Simulation summary

At the DFT (PBE) level, cubic MoCu2Al intermetallic [No. 216] shows a V/N of 13.9 A^3/atom. According to DFT (PBE), SrHgPbSe3 [P-6] (on the lattice of CaHgPbSe3) has a calculated energy gap of 0.47 eV. At the PET-OMat-S (machine-learned potential) level, cubic CuMnSb (copper manganese antimonide) [No. 216] (remark: not the ground state) shows a V/N of 19.0 A^3/atom. According to DFT (PBEsol), cubic Co [No. 229] has a V/N of 10.6 A^3/atom. Experimentally, Co (Fm-3m) has a volume of 11.17 Å³/atom (diffraction). At the DFT (PBEsol) level, trigonal YIn4As3N8 [No. 156] shows a V/N of 15.3 A^3/atom. According to r2SCAN meta-GGA, monoclinic Mg3Zn5O8 (magnesium zinc oxide) [No. 6] (+2% uniaxial deformation along [001]) has a m_h* (harmonic average over directions) of 0.948 m₀, an E_strain of 1.824 meV per atom and a uniaxial stress (tension positive) of 2.470 GPa. At the r2SCAN meta-GGA level, Al2ZnO4 spinel [No. 227] (-2.4% (001) biaxial strain) (remark: doubtful) shows a m_h* (harmonic average over directions) of 1.009 m₀. At the PBE+D3(BJ) level, trigonal InGa3Te4 (indium gallium telluride) [No. 156] (remark: doubtful: the gap is so narrow that the bands may be inverted) shows an electron effective mass of 0.35 m₀. According to DFT (PBEsol), ZnSiN2 [R3m] has an a of 3.061 Å, a unit-cell parameter c of 15.47 Å, a mass density of 4.818 g/cm3, an average nearest-neighbor distance ⟨d_NN⟩ of 1.781 Å, a shortest N–neighbor distance in the first coordination shell of 1.658 Å and a distance from N to its farthest first-shell neighbor of 2.087 Å. According to HSEsol, Nb2O5 [Pbam] has a calculated minimum direct band gap of 3.993 eV. Experimentally, Nb2O5 (orthorhombic T-phase, Pbam) has a band gap of 3.42 eV (powder, UV-vis spectroscopy). According to r2SCAN meta-GGA, rocksalt SrSe has an ε(0) of 10.4. When it is measured, the static permittivity is 8.5. At the DFT (PBEsol) level, monoclinic Sn2SiGe3N8 [No. 8] shows a m_h* (harmonic average over directions) of 0.825 m₀. According to DFT (PBEsol), orthorhombic NiAg2 intermetallic [No. 71] has a heat of formation of 0.21 eV atom⁻¹. At the DFT (PBEsol) level, tetragonal perovskite TiBaO3 (-1% uniaxial deformation along [100]) shows an E_strain of 0.942 meV per atom and a uniaxial stress (tension positive) of -2.392 GPa. At the GW (G₀W₀@PBE) level, trigonal AlYIn2O6 (aluminum yttrium indium oxide) [No. 156] (at 9 GPa) shows a calculated minimum direct band gap of 3.323 eV. At the vdW-DF-C09 level, Pt4Ge3Si3 [P-6m2] shows a DOS within ~0.2 eV of E_F of 0.353 states/eV per atom.